Calculated properties

PtCoO2 [R-3m], (11-20) surface, 5.6 Å film / PBEsol / work function Φ: 4.92 eV
(10-10) GeTe surface [P63/mmc, #194], 18.4 Å thick film / PW91 / work function Φ: 4.41 eV; vs experiment: GeTe (R3m): work function = 4.8 eV (2e+20 carriers per cm³, p-type, from Al-Al2O3-GeTe junction, tunnelling)
(001) CuAl surface [C2/m, #12], 4.3 Å thick film / PBE / work function Φ: 4.52 eV
HfZrSiGe [Pmn21], (100) surface, 7.6 Å film / PBEsol / work function Φ: 3.62 eV
(10-10) RbC8 surface [P6/mmm, #191], 4.3 Å thick film / PW91 / work function Φ: 4.23 eV
(10-10) 1T-NiTe2 surface [P-3m1, #164], 10.0 Å thick film / PBEsol / work function Φ: 4.75 eV; vs experiment: NiTe2 (P-3m1): work function = 4.5 eV (single crystal, (0001) face, 300 K, low-energy cutoff in two-photon photoemission)
(001) TiSiGe surface [P2/c, #13], 9.0 Å thick film / PBEsol / work function Φ: 4.74 eV
C [R-3m], sheet, 3 layers / rev-vdW-DF2 / work function Φ: 4.46 eV; vs experiment: C (graphene): work function = 4.5 eV (monolayer, undoped)
(11-20) NiTeSe surface [P3m1, #156], 5.6 Å thick film / PBEsol / work function Φ: 4.94 eV
ZrHfS2Te2 [Pm, #6], 2D sheet, 1-layer slab / LDA (remark: doubtful) / work function Φ: 5.04 eV
PtRu2GaAl2 [Cmmm], (100) surface, 6.4 Å film / PBEsol / work function Φ: 4.88 eV
(11-20) B82-AlZr2 surface [P63/mmc, #194], 7.3 Å thick film / PBEsol / work function Φ: 4.22 eV